Computed values

formula & space group & case & method & remark & result & measured \\
\hline
Mg₄Al₃Ru(HPO₄)₄(PO₄)₄·8H₂O & P1 & - & r2SCAN & the magnetic order is undecided & maximum magnetic moment on an individual atom 0.60 Bohr magnetons; μ_0M 0.02 T; energy by which FM order is favored over the best competing order 0.0 meV per magnetic atom & - \\
ZrPtSi & Pnma & (2 1 0) facet & r2SCAN & - & surface energy γ 1.9 J/m2 & - \\
HfSe₅ & Cmcm & - & r²SCAN+rVV10 & - & density ρ 6.10 g/cc; decomposition energy ΔE_d (compound minus competing phases) 28 meV atom⁻¹; E_coh per atom 4.12 eV/atom; total density of states (TDOS) at E_F 0.00 per eV per atom & - \\
Cs₆K₇ & P6₃/mmc & (20-21) facet & r²SCAN+rVV10 & - & surface energy γ 0.1 J/m2 & - \\
Bi4SiSe7 & P-3m1 & - & vdW-DF-cx & - & density ρ 7.29 g/cc; decomposition energy ΔE_d (compound minus competing phases) 74 meV atom⁻¹ & - \\
tetragonal lanthanum vanadate & I4₁/amd & (1 0 0) facet & r2SCAN & - & E_ad (intact H₂, r2SCAN) -0.11 eV & - \\
Cd₂Zn₂TeSe₃ & C2 & substitutional copper on the zinc site (Cu_{Zn}) & the study of a defect (r²SCAN+rVV10, along one configuration coordinate) & - & full width at half maximum of the defect emission at 300 K 0.24 eV; defect Huang-Rhys factor S 10.5 & - \\
InTa2Se4 & P63/mmc & - & r²SCAN+rVV10 & - & modulus of rigidity (G) 32 GPa; E 80 GPa & - \\
Ca₂Pd₄Ge₃ & Cmcm & - & r2SCAN & - & bulk modulus B 64 GPa & - \\
TlCu₆S₄ & I4/mmm & - & r2SCAN & - & density ρ 6.46 g/cc; decomposition energy ΔE_d (compound minus competing phases) 23 meV atom⁻¹; E_coh per atom 3.65 eV/atom; total density of states (TDOS) at E_F 0.40 per eV per atom & - \\
KPtIn₃ & I4mm & - & r²SCAN+rVV10 & - & E_f -0.4 eV/atom & - \\
Pd₃B & Pnma & (0 0 1) facet & RPBE & - & workfunction 4.7 eV & - \\
Bi₇V₈WO₃₂ & P1 & - & r2SCAN & - & total magnetic moment per atom 0.0 μB per atom & - \\
Sc₃P₂S & Immm & (1 0 5) facet & r2SCAN & - & workfunction 3.4 eV & - \\
HfPdGe & P2₁/m & (0 0 1) facet & r2SCAN & - & surface energy γ 1.9 J/m2 & - \\
ZrMoN & P4/nmm & interstitial zinc atom (Znᵢ) & r2SCAN & - & change in the cell's net magnetic moment due to a single zinc interstitial 0.00 Bohr magnetons & - \\
Sc₆GeS₃ & P2₁/m & - & r2SCAN & - & bulk modulus B 85 GPa & - \\
AsS₂ & C2/m & - & HSE06 & - & theoretical direct gap E_g^dir 1.83 eV; theoretical band gap including spin-orbit coupling 1.62 eV & - \\
MgZn₂Se₃ & Cc & substitutional antimony on the selenium site (Sb_{Se}) & the study of a defect (r²SCAN, against HSE06's band edges, with one trapped carrier's self-interaction removed) & - & formation energy of the defect with the Fermi level at mid-gap, under growth conditions that favour it 1.29 eV & - \\
Ba8Nb7VO28 & Cm & - & r2SCAN & - & V/N 20 Å3/atom & - \\
Sr₂₃YZr₄O₃₂ & Cmmm & - & r²SCAN0 & - & total magnetic moment per atom 0.0 μB per atom & - \\
CsAg₂BiS₃ & P2₁/c & - & r²SCAN+rVV10 & - & V/N 26 Å3/atom & volume = 26.34 Å³/atom (diffraction) \\
Sb₂SiTe₄ & R-3m & - & r2SCAN & - & modulus of rigidity (G) 19 GPa; E 44 GPa & - \\
Hf3Pd3Al2 & Cmcm & (041) surface & r2SCAN & - & workfunction 4.2 eV & - \\